Computed values

crystal, symmetry, case, functional, remark, result, observed
Ba3O9W2, "R-3m, No. 166", -, r2SCAN+SOC, -, theoretical largest Eg near the Fermi energy 3.100 eV; theoretical energy gap between occupied and unoccupied states 3.100 eV, -
trithorium tetranitride, "R-3m, No. 166", "P_N (3-fold site), 3.57% P-doped", hybrid DFT (HSE06), -, theoretical largest Eg near the Fermi energy 2.379 eV; theoretical energy gap between occupied and unoccupied states 2.379 eV, undoped Th3N4 (R-3m): band gap 1.7 eV
As6BiK3Se12, "P-3, No. 147", "V_Se× (4-fold site), 44-atom simulation cell", hybrid DFT (HSE06), -, theoretical largest Eg near the Fermi energy 1.796 eV; theoretical energy gap between occupied and unoccupied states 1.796 eV, -
ordered In0.125Al0.875N, "Cm, No. 8", -, DFT (PBEsol), -, theoretical largest Eg near the Fermi energy 3.143 eV; theoretical energy gap between occupied and unoccupied states 3.143 eV, -
NaNiF3, Cmcm, "neutral F vacancy (site 2 of 2), 30-atom cell", hybrid DFT (HSE06), not the ground state, theoretical largest Eg near the Fermi energy 2.397 eV; theoretical energy gap between occupied and unoccupied states 2.397 eV; total spin moment ms of the cell 11 μ_B; max. atomic spin moment ms 1.788 μ_B, -
Ga5AlAs4Sb2, Pmm2, -, DD-r2SCANH, -, theoretical largest Eg near the Fermi energy 0.981 eV; theoretical energy gap between occupied and unoccupied states 0.981 eV, -
NO3Y3, "R-3m, No. 166", "V_O×, 28-atom simulation cell", hybrid DFT (HSE06), -, theoretical largest Eg near the Fermi energy 1.773 eV; theoretical energy gap between occupied and unoccupied states 1.773 eV, -
ordered LiSn0.5Ge0.5S2, "Cm, No. 8", -, CAM-B3LYP, -, theoretical largest Eg near the Fermi energy 5.341 eV; theoretical energy gap between occupied and unoccupied states 5.341 eV, -
ordered In0.125Ga0.625Al0.25N, "P-4m2, No. 115", "Al_i×, 32-atom simulation cell", r2SCAN+D4, -, theoretical largest Eg near the Fermi energy 1.564 eV; theoretical energy gap between occupied and unoccupied states 0.000 eV, -
AgBiCu2F8, "I422, No. 97", "Ag_i×, 24-atom simulation cell", hybrid DFT (HSE06), doubtful, theoretical largest Eg near the Fermi energy 3.045 eV, -
Sr2TiPbO6, P21/c, "neutral O vacancy (site 1 of 3), 40-atom cell", BEEF-vdW, -, theoretical largest Eg near the Fermi energy 1.269 eV; theoretical energy gap between occupied and unoccupied states 1.269 eV, -
AgGa2LiS4, "I-4, No. 82", "Au_Ag, 1-in-4 replacement", DD-RSH-CAM, -, theoretical largest Eg near the Fermi energy 3.399 eV; theoretical energy gap between occupied and unoccupied states 3.399 eV, -
PbSnS2, P21/c, -, hybrid DFT (HSE06), -, theoretical largest Eg near the Fermi energy 1.519 eV; theoretical energy gap between occupied and unoccupied states 1.519 eV, PbSnS2 (Pnma): optical gap 1.05 eV
dilanthanum trisulfide, "C2/m, No. 12", -, DD-r2SCANH, -, theoretical largest Eg near the Fermi energy 3.646 eV; theoretical energy gap between occupied and unoccupied states 3.646 eV, La2S3 (phase not stated): band gap 2.8 eV
zinc telluride, "P6422, No. 181", "Ca_Zn, 1-in-12 replacement", hybrid DFT (HSE06), -, theoretical largest Eg near the Fermi energy 1.351 eV; theoretical energy gap between occupied and unoccupied states 1.351 eV, undoped ZnTe (F-43m): band gap 2.2 eV (approximate)
strontium tin oxide, "C2221, No. 20", -, r2SCAN50, -, theoretical largest Eg near the Fermi energy 7.032 eV; theoretical energy gap between occupied and unoccupied states 7.032 eV, SrSnO3 (Pnma): band gap 4.1 eV